Computed values

Q: What does GGA-PBEsol give for LaY2Co4In2 (space group No. 12)?
A: The near-EF spin polarization is -3.94 % and the maximum local spin moment is 0.566 Bohr magnetons.

Task: estimate the TM result for CdHg3Pb2Si2P8 (space group No. 5) (remark: doubtful: it includes the strain energy of another functional's geometry).
Answer: formation energy per atom 0.1 eV per atom

Task: estimate the LDA result for TaNTe (space group No. 129) (in the UNTe lattice) (remark: doubtful: it relaxed to a cell whose proportions differ from the given one's by over 8%).
Answer: density of states N(E) averaged over approximately EF ± 0.2 eV 0.458 states/eV per atom

Q: What does TASK give for LuCo3CuC (space group P6/mmm) (+0.8% uniaxial strain along [0001])?
A: The calculated Eg is 0.0 eV.

Measurements on CuInTe2 (I-42d) find a band gap of 0.96 eV.
Q: What does GGA-PBEsol give for copper indium telluride (space group No. 122) (remark: doubtful: the gap is so narrow that the bands may be crossed or inverted)?
A: The calculated Eg is 0.1 eV.

Task: estimate the MACE-MPA-0 (machine-learned potential) result for Co2PdPtNi8 (space group No. 12).
Answer: V/N 12 Å^3/atom

Q: What does PBEsol+DMFT give for TiTaCr2N4 (space group No. 25) (under an applied pressure of 4.5 GPa)?
A: The largest persistent d-electron local moment in the paramagnet is 1.945 Bohr magnetons and the largest instantaneous d-shell magnetic moment is 2.508 Bohr magnetons.

Q: What does GGA-PBEsol give for V3IrNi3Si5 (space group No. 160)?
A: The length of lattice vector a is 3.811 Å, the c lattice constant is 39.52 Å, the ρ is 6.630 g/cm^3 and the average nearest-neighbor distance ⟨dNN⟩ is 2.327 Å.

In experiments on URhAl (P-62m), the net moment is 0.35 μB/atom (at 2 K, by magnetometry, on a single crystal).
Task: estimate the r²SCAN result for URhAl (space group No. 189) (+1.5% uniaxial deformation along [0001]).
Answer: net spin moment 0.7 μB/atom

Q: What does TASK give for MgIn2Te4 (space group I422) (at 4 GPa)?
A: The calculated lowest direct band-gap energy E_dir is 1.123 eV.

Q: What does LDA give for TiPdPb (space group No. 216)?
A: The min. optical phonon freq. at Γ (imag. as negative) is 171.0 cm-1.

As measured, AgCl (Fm-3m) has a volume of 21.33 Å³/atom (diffraction).
Q: What does SevenNet-0 (machine-learned potential) give for rock-salt silver(I) chloride?
A: The V/N is 22 Å^3/atom.